## MnFe11Ir4 [Pm-3m, cubic], +0.8% isotropic strain within the (001) plane
DFT (PBEsol) results
volume: 12.3 Å³ per atom

## α-Zn2V2O7 [C2/c]
DFT (r2SCAN) results
volume: 13.2 Å³ per atom
experimental value: Zn2V2O7 (C2/m): volume = 12.71 Å³/atom (diffraction)

## Sr2CdZnO2S2 [P3m1, trigonal]
LAK results
volume: 21.1 Å³ per atom

## tetragonal calcium titanate perovskite, under uniaxial strain of +1.5% in the [110] direction
rigid-ion Morse (force field) results
volume: 11.4 Å³ per atom
experimental value: unstrained CaTiO3 (I4/mcm): volume = 11.76 Å³/atom (298 K, diffraction)

## LiNbRhTl [F-43m, cubic]
vdW-DF-C09 results
volume: 16.0 Å³ per atom

## distrontium iridium tetroxide (Sr2IrO4) [I4/mmm, tetragonal], pressure: 15 GPa
SOGGA results
volume: 12.5 Å³ per atom
experimental value: Sr2IrO4 (I41/acd) at ambient pressure: volume = 13.89 Å³/atom (diffraction)

## Nb2Ru3IrCo2 [Pmm2, orthorhombic]
DFT (PBEsol) results
volume: 13.5 Å³ per atom

## MgZn3Te4 [P3m1]
PET-OMat-S (machine-learned potential) results
volume: 30.8 Å³ per atom